Calculated properties

At the DFT-PBEsol level, WTiO4 (I-4m2) shows a lattice constant a of 3.903 Å, a cell parameter along the c axis of 8.536 Å, a density of 7.551 g/cm^3, a mean nearest-neighbour (NN) spacing of 1.953 Å, a minimum first-shell distance around Ti of 1.954 Å and a longest Ti–X distance (X = first-shell neighbor) of 2.091 Å. At the DFT-PBEsol level, zinc-blende boron phosphide (F-43m, No. 216) (remark: without LO-TO splitting) shows a maximum zone-center phonon frequency (no LO-TO splitting) of 810 cm^-1. Experiment gives BP (F-43m) a highest zone-centre phonon of 794 cm⁻¹ (zinc blende, 300 K, Raman scattering). According to PET-OMat-S (machine-learned potential), MnFe<sub>2</sub>Pd<sub>3</sub>Ni<sub>6</sub> (Pmm2, No. 25) has an atomic volume of 12.4 Å³ per atom. At the DFT-PBE level, Pt<sub>3</sub>Cd<sub>3</sub>In<sub>2</sub> (Pmm2, No. 25) (uniaxial [010] strain of -1.5%) shows an average DOS within approximately ±0.2 eV of the Fermi level of 0.418 states/eV per atom, a ΔE vs. the undeformed cell of 0.717 meV atom⁻¹ and a uniaxial stress (tension positive) of -0.599 GPa. According to SevenNet-0 (machine-learned potential), Zn<sub>2</sub>ScAl<sub>3</sub>O<sub>8</sub> (R-3m, No. 166) has an atomic volume of 10.3 Å³ per atom. At the DFT-PBEsol level, B2 PdAl (Pm-3m) (-0.5% biaxial strain in the (110) plane) shows a lowest zone-center optical phonon frequency (negative if imaginary) of 236.8 cm^-1. At the DFT (r2SCAN) level, Nb<sub>2</sub>MoRu<sub>9</sub> (P4/mmm, No. 123) (under an applied pressure of 2 GPa) shows a lattice constant a of 3.848 Å, a cell parameter along the c axis of 11.58 Å, a density of 11.54 g/cm^3, a mean nearest-neighbour (NN) spacing of 2.702 Å, a minimum first-shell distance around Ru of 2.687 Å and a longest Ru–X distance (X = first-shell neighbor) of 2.774 Å. At the DFT-PBEsol level, Na2CuO2 (Immm) (remark: doubtful: the run may have ended in a false, metastable or unconverged electronic or spin state) shows a magnetic moment per atom of 0.00 Bohr magnetons per atom. At the DFT-PBE level, In2AlAs3 (I-4m2) (on the lattice of In2AlP3) shows an arithmetic mean of the Voigt and Reuss shear moduli of 28.47 GPa, a modulus of elasticity (Hill average) of 77.26 GPa, a c<sub>11</sub> of 137.3 GPa, a c<sub>12</sub> of 56.12 GPa and a c<sub>13</sub> of 77.94 GPa. According to DFT (LDA), Mn<sub>3</sub>Fe<sub>3</sub>Ga<sub>2</sub> (Amm2, No. 38) (under biaxial strain of +3% in the (010) plane) has a theoretical energy band gap of 0.00 eV. According to DFT (r2SCAN), LuFe<sub>2</sub>O<sub>4</sub> (R-3m, No. 166) (magnetic ordering: ferromagnetic) has a magnetic moment per atom of 1.29 Bohr magnetons per atom. Experimentally, LuFe2O4 (charge-ordered layered rhombohedral-derived, R-3m) has a saturation moment per atom of 0.4143 μB (magnetisation). At the AM05 level, ScPb<sub>2</sub>SbO<sub>6</sub> (Imm2, No. 44) (under biaxial strain of -2.4% in the (100) plane) (remark: doubtful) shows a conduction-band effective mass of 0.34 mₑ.